- Li<sub>3</sub>Al<sub>2</sub> (space group R-3m): r²SCAN+rVV10 volume per atom 16 Å3/atom
- pyrochlore Sn<sub>2</sub>Ta<sub>2</sub>O<sub>7</sub>: r²SCAN+rVV10 formation enthalpy -2.4 eV atom⁻¹
- GdPdBi (space group F-43m): rVV10 calculated bandgap energy 0.0 eV; vs experiment: band gap 0.08 eV (polycrystal, Arrhenius slope of high-temperature resistivity)
- YbVO<sub>4</sub> (space group I4<sub>1</sub>/amd): BLYP formation enthalpy -2.9 eV atom⁻¹
- chalcopyrite AgInSe2 (space group I-42d), on the r2SCAN+rVV10 structure: r²SCAN+rVV10 with independent particles and HSE06's gap (remark: at long wavelengths) index of refraction (n) 2.76, double refraction 0.00514; vs experiment: refractive index 2.62 (chalcopyrite, at 10600 nm), size of the birefringence 0.003 (ne > no)
- delafossite CuAlO<sub>2</sub> (space group R-3m): HSEsol (remark: of the electrons alone, at long wavelengths) index of refraction (n) 2.15, double refraction 0.281
- TlCuSe2 (space group I-42d): HSE06, corrected for spin-orbit coupling formation enthalpy -0.3 eV atom⁻¹; vs experiment: formation enthalpy -97.2 kJ/mol (298 K, EMF)
- WAl<sub>4</sub> (space group Cm): PBE cell length a 5.279 Å, lattice parameter b 17.816 Å, lattice parameter c 5.242 Å, lattice parameter β 100.03 °